DFT results

Task: estimate the vdW-DF3-opt2 result for Cs5Ag2Cl4 (space group P4/mmm).
Answer: atomic volume 33.1 Å³/atom

Q: What does DFT (r2SCAN) give for tetragonal BaSr₃Sb₂O (space group I4mm, #107)?
A: The atomic volume is 32.1 Å³/atom.

Task: estimate the HSE06+D3 result for trigonal BeMoSe₂S (space group P3m1, #156).
Answer: calculated electronic band gap 1.22 eV

Task: estimate the DFT (r2SCAN) result for a (100)-oriented orthorhombic HoScO₃ surface (space group Pnma, #62).
Answer: surface energy γ 1.53 J/m^2

Task: estimate the DFT (r2SCAN) result for rhombohedral NaTaO₃ (space group R-3, #148) (remark: without LO-TO splitting).
Answer: highest Γ-point phonon frequency 797 cm-1

Q: What does hybrid DFT (HSE06) give for LiTlSe (space group Pnma)?
A: The calculated electronic band gap is 1.67 eV.

Q: What does DFT (r2SCAN) give for tetragonal NaLiZn₂Sb₂ (space group I-42d, #122)?
A: The atomic volume is 21.8 Å³/atom.

Q: What does r²SCAN+rVV10 give for Li3Y2IrI4 (space group R-3m)?
A: The mass per unit volume is 5.55 g/cm^3, the energy relative to the most stable decomposition products is 21 meV per atom, the cohesion energy is 3.94 eV atom⁻¹ and the density of states at the Fermi level is 0.07 per eV per atom.

Q: What does DFT (r2SCAN) give for hexagonal BeWN₂ (space group P6₃mc, #186)?
A: The CBM effective mass is 1.26 m0.

Q: What does r²SCAN+rVV10 give for NaSc(CN2)2 (space group P2/m)?
A: The atomic volume is 12.4 Å³/atom.

Q: What does DFT (r2SCAN) give for monoclinic Hf₃F₁₁ (space group C2, #5)?
A: The optical dielectric constant is 3.26, the frequency of the lowest-lying optical mode is 31 cm-1, the top of the phonon spectrum at Γ with the LO–TO correction applied is 681 cm-1, the largest principal Born effective charge of Hf is 5.97 e and the greatest of the three principal refractive indices is 1.89.

Task: estimate the hybrid DFT (HSE06) result for orthorhombic SnGeSe₂ (space group Pmc2₁, #26).
Answer: calculated electronic band gap 1.14 eV

Task: estimate the DFT (r2SCAN) result for hexagonal ScTi₂N₃ (space group P6₃/mmc, #194).
Answer: mass per unit volume 4.99 g/cm^3, energy relative to the most stable decomposition products 76 meV per atom, cohesion energy 6.58 eV atom⁻¹ and density of states at the Fermi level 0.25 per eV per atom

Q: What does DFT (r2SCAN) give for chalcopyrite AgAlS₂?
A: The atomic volume is 21.2 Å³/atom.
Experiment gives it a volume of 20.80 Å³/atom (diffraction).

Task: estimate the r²SCAN+rVV10 result for tetragonal CaBeGe (space group P4/nmm, #129).
Answer: net magnetic moment μ 0.00 μB per atom

Q: What does DFT (r2SCAN) give for orthorhombic SrZnAl (space group Pnma, #62)?
A: The calculated electronic band gap is 0.00 eV.

Q: What does r²SCAN+rVV10 give for IrBr3 (space group C2/m)?
A: The atomic volume is 26.2 Å³/atom.
Experiment gives it a volume of 25.96 Å³/atom (diffraction).

Task: estimate the DFT (r2SCAN) result for monoclinic Na₂ZnSiO₄ (space group Pc, #7).
Answer: heat of formation -2.35 eV atom⁻¹

Task: estimate the r²SCAN+rVV10 result for Cu3ZnScTe4 (space group P-43m).
Answer: net magnetic moment μ 0.00 μB per atom

Task: estimate the DFT (r2SCAN) result for triclinic Sc₄Se₄S (space group P-1, #2).
Answer: atomic volume 21.6 Å³/atom

Q: What does DFT (r2SCAN) give for CsYO2 (space group I-42d)?
A: The atomic volume is 23.7 Å³/atom.

Q: What does r²SCAN+rVV10 give for monoclinic Li₅Sb₄ (space group C2/m, #12)?
A: The net magnetic moment μ is 0.00 μB per atom.

Q: What does r²SCAN+D4 give for triclinic ThTe₂BrCl (space group P-1, #2)?
A: The mass per unit volume is 5.75 g/cm^3 and the energy relative to the most stable decomposition products is 22 meV per atom.

Q: What does r²SCAN, for the best-conducting or the mean polarisation give for trigonal Na₁₁Hg₂Cd₂ (space group P-3m1, #164)?
A: The lowest plasmon energy (best-conducting or mean polarization) is 7.19 eV.

Q: What does DFT-PBE give for tetragonal Mn₂Fe₂N (space group P4/mmm, #123)?
A: The smallest unscreened plasma frequency for any polarisation direction is 2.32 eV, the max. eigenvalue of the ωp tensor is 2.90 eV, the root-mean-square band velocity at EF is 2.13 10⁵ m/s, the ρλ is 15.4 10⁻¹⁶ Ω m², the best-axis resistivity scaling figure of merit ρ0 × λ is 14.0 10⁻¹⁶ Ω m² and the resistivity times electron mean free path along the axis where the product is largest is 19.2 10⁻¹⁶ Ω m².

Q: What does DFT (r2SCAN) give for roquesite (CuInS₂)?
A: The coherence fraction κC/(κP + κC) at 300 K from r2SCAN BTE calculations is 2 %, the highest-to-lowest directional ratio of lattice thermal conductivity κl at 300 K obtained by solving the BTE with r2SCAN force constants is 1.08, the minimum over directions of the lattice thermal conductivity κl at 300 K from r2SCAN Boltzmann transport is 8.74 W/(m K), the average phonon broadening relative to mode frequency at 300 K from the BTE with the r2SCAN functional is 1.9 %, the maximum directional lattice thermal conductivity at 300 K from the Boltzmann transport equation with r2SCAN is 9.43 W/(m K) and the MFP below which phonons contribute 50% of κ_lat at 300 K (r²SCAN, BTE) is 221.6 nm.

Q: What does r²SCAN+rVV10 give for KSn2I5 (space group I4/mcm)?
A: The mass per unit volume is 5.02 g/cm^3, the energy relative to the most stable decomposition products is 4 meV per atom and the cohesion energy is 2.70 eV atom⁻¹.

Task: estimate the hybrid DFT (HSE06) result for hexagonal FrLaO₂ (space group P6₃/mmc, #194).
Answer: calculated Eg (direct) 4.13 eV and mass per unit volume 7.52 g/cm^3

Task: estimate the DFT (r2SCAN) result for trigonal WN₂H (space group P3m1, #156).
Answer: net magnetic moment μ 0.00 μB per atom

Q: What does r²SCAN+rVV10 give for Sr2(CN2)F2 (space group P-3m1)?
A: The frequency of the lowest-lying optical mode is 68 cm-1, the top of the phonon spectrum at Γ with the LO–TO correction applied is 2185 cm-1 and the combined spectral width of the hyperbolic regions is 125 cm-1.

Task: estimate the DFT (r2SCAN) result for rhombohedral CdSnF₆ (space group R-3, #148).
Answer: atomic volume 15.0 Å³/atom
In the lab, it shows a volume of 15.06 Å³/atom (diffraction).

Task: estimate the r²SCAN+rVV10 result for zinc-blende MgS.
Answer: mass per unit volume 2.08 g/cm^3, energy relative to the most stable decomposition products 58 meV per atom and cohesion energy 4.09 eV atom⁻¹
As measured, MgS (Fm-3m) has a cohesive energy of 4.04 eV per atom (with the zero-point energy taken out). As measured, MgS (NaCl type, Fm-3m) has a density of 2.66 g/cm³.